First-principles data

- Mn3Sc2HfGe3 in Amm2: HSE12s density of states within about 0.4 eV of the Fermi energy 0.332 states/eV per atom, DOS spin polarization near EF -65.04 %, largest on-site spin moment 4.306 μ_B, ΔE_mix vs. P-62m ScMnGe and P-62m HfMnGe 1.472 meV atom⁻¹
- ordered In0.5Ga0.5S0.5Se0.5 in Cm: MN15 calculated bandgap 3.5 eV
- InMgSrRb in F-43m: BEEF-vdW volume per atom 41 Å³/atom
- rocksalt ZrC in Fm-3m: HSE volume per atom 13 Å³/atom [expt.: volume = 12.98 Å³/atom (298 K, diffraction)]
- Mo5Ta3 in P4mm: TM density of states within about 0.2 eV of the Fermi energy 0.538 states/eV per atom
- BTe in R-3m: r²SCAN+D3(BJ) ρ_calc 5.564 g/cc, mean nearest-neighbor separation 1.988 Å, lattice parameter along the a axis 3.567 Å, unit-cell parameter c 22.49 Å, mean Te-site bond distance (CN = 3) 2.300 Å
- SnNiSrGe2 in I4mm: GGA-PBEsol room-temperature resistivity 17 uOhm cm
- AlCuYCa in F-43m, using the CaYCuGa cell parameters: r²SCAN mean nearest-neighbor separation 3.071 Å, mean Al-site bond distance (CN = 8) 3.071 Å
- LaNa2CsI6 in R3: PET-OMat-S (machine-learned potential) (remark: without LO-TO splitting) highest optical phonon frequency at Γ 141 1/cm
- Ti3TaC2N2 in I4/mmm: GFN1-xTB (tight binding) lowest optical-branch frequency at the BZ center (negative for an imaginary mode) 145.3 1/cm
- Cu2NiCa in R3m: SOGGA formation energy from the elements 0.0 eV atom⁻¹
- PtPdGe in P4/nmm: HSE density of states within about 0.2 eV of the Fermi energy 0.129 states/eV per atom